Simulation summary

tetragonal Ca2Pt3AgSi4 (space group P-4m2, #115) by r2SCAN => reflectivity at 450 nm 47 %, reflectivity at 550 nm 59 %, reflectivity at 633 nm 66 %, reflectivity at 650 nm 67 %
orthorhombic La6ZnGe2 (space group Immm, #71) by r2SCAN => D(EF) 0.84 per eV per atom
Ti3Mo13 (space group Amm2) by r2SCAN => dNN(Mo–Mo) 2.68 angstrom, distance between the nearest titanium and molybdenum atoms 2.72 angstrom
rhombohedral iridium (Ir) (space group R-3m, #166) by r2SCAN => atomic volume 15 Å3/atom; vs experiment: Ir (Fm-3m): volume 14.15 Å³/atom (diffraction)